First-principles data

Co2IrPd2 (P-6m2, #187) | r²SCAN | volumetric mass density: 12.90 g/cm^3 | decomposition energy ΔE_d (compound minus competing phases): 43 meV atom⁻¹ | cohesive energy E_c: 4.93 eV per atom | density of states at the Fermi level: 0.90 per eV per atom
La3SnS3 (C2) | HSE06 | calculated energy gap: 0.42 eV
Ni3V2O8 (R-3m, #166) | r2SCAN+rVV10 | maximum on-site magnetic moment: 1.61 Bohr magnetons | magnetization: 0.17 T | energy change from FM to the most stable non-FM ordering: -3 meV per magnetic atom; vs expt.: Ni3V2O8 (Cmce): ordered moment = 2.28 μB (single crystal, for Ni, 0.1 K, single-crystal neutron diffraction)
Ta2WAu2 (I4/mmm), no spin | r²SCAN | shear modulus: 89 GPa | modulus of elasticity in tension: 236 GPa